First-principles data

- Ba2HfZrO6 (space group Fm-3m), -3% biaxial strain in the (001) plane, other dimensions held: SevenNet-l3i5 (machine-learned potential) total energy per atom referenced to zero strain 35.45 meV per atom, average in-plane stress (tensile positive) -13.57 GPa
- AuIn (space group No. 123): PW91 (remark: doubtful) Fermi-surface average of vF 10.41 10⁵ m/s
- TeO2 (space group P43212): PET-MAD-S 1.6 (machine-learned potential) (remark: without LO-TO splitting) highest-frequency Γ mode without LO–TO splitting 790 cm⁻¹; vs experiment: highest zone-centre phonon 784 cm⁻¹ (alpha-TeO2 tetragonal, single crystal, polarized Raman)
- CsScMoWO8 (space group No. 156): RPBE formation energy -2.43 eV/atom
- sulvanite-type copper niobium sulfide, uniaxially strained by -1% along [001]: r2SCAN meta-GGA total energy per atom referenced to zero strain 0.796 meV per atom, stress along the uniaxial loading direction (positive for tension) -0.972 GPa
- ordered W0.5Mo0.5S0.5Se1.5 (space group No. 156): rVV10 formation energy -0.61 eV/atom
- ordered AlP0.5Sb0.5 (space group No. 160): DFT (PBE) electron band mass 0.15 mₑ
- NaScNi4Si2 (space group No. 187), at the lattice parameters of NaLaNi4Si2: DFT (PBEsol) density of electronic states g(E) within roughly 0.2 eV on either side of the Fermi level 0.594 states/eV per atom